C6H15Cl3CuN2O (Pna21), at 0.5 GPa
functional: HSE06+D3(BJ)
largest spin moment on one atom: 0.693 μB

Eu₂H₃Cl (P3̄m1, trigonal)
functional: DFT-LDA
largest spin moment on one atom: 6.796 μB

LiLa₂RuO₆ (P2₁/c, monoclinic), -2% uniaxial strain along [100]
functional: GGA-PBEsol
largest spin moment on one atom: 1.854 μB
energy relative to the unstrained cell: 2.033 meV/atom
uniaxial stress, positive in tension: -2.566 GPa
experiment: unstrained LiLa2RuO6 (P21/c): ordered moment = 2.2 μB (for Ru, give or take 0.2, by neutron diffraction)

EuTi₄Fe₈ (I4/mmm, tetragonal)
functional: PBE+U
largest spin moment on one atom: 6.760 μB

Li2MnSnSe4 (I-4), +3% biaxial strain in the (110) plane
functional: HSE12s
largest spin moment on one atom: 4.559 μB

Cr₄AgHgSe₈ (F4̄3m, cubic), spins up-up-down-down
functional: HISS
largest spin moment on one atom: 2.929 μB
energy relative to the parallel start: 70.61 meV per Cr atom

Fe₂P₂O₇ (C2/m, monoclinic), -0.5% uniaxial strain along [010]
functional: DFT-LDA
largest spin moment on one atom: 3.588 μB
energy relative to the unstrained cell: 0.080 meV/atom
uniaxial stress, positive in tension: -0.555 GPa

Hf₂CoN₂ (I4/mmm, tetragonal)
functional: r²SCAN
remark: doubtful
largest spin moment on one atom: 1.043 μB

TiRhCoGe (R3m), +0.8% biaxial strain in the (0001) plane
functional: r²SCAN
largest spin moment on one atom: 1.576 μB

CuS₂C₂O₆F₆ (P1̄, triclinic)
functional: mBEEF
largest spin moment on one atom: 0.764 μB

RbFeI₃ (P6₃/mmc, hexagonal), spins up-up-down-down
functional: HSE12s
largest spin moment on one atom: 3.640 μB

K2Li2RhO4 (C2/m)
functional: HSE
largest spin moment on one atom: 0.619 μB

NiOF3 (C2/m), -2.4% uniaxial strain along [010], other dimensions held
functional: r²SCAN+rVV10
largest spin moment on one atom: 2.042 μB
uniaxial stress, positive in tension: -3.151 GPa

Na₂NiCl₅ (I4mm, tetragonal)
functional: mTASK
largest spin moment on one atom: 0.937 μB

FeAg₃C₆N₆ (P3̄1m, trigonal)
functional: HSE
largest spin moment on one atom: 0.980 μB

Cs₂CrClBr₅ (I4mm, tetragonal), spins alternating (101) planes
functional: r²SCAN
remark: doubtful: the cells may differ in a second way, such as a distortion that only some of them made, so their differences needn't come from the stated change
largest spin moment on one atom: 2.963 μB
energy relative to the ferromagnetic start: 7.57 meV per Cr atom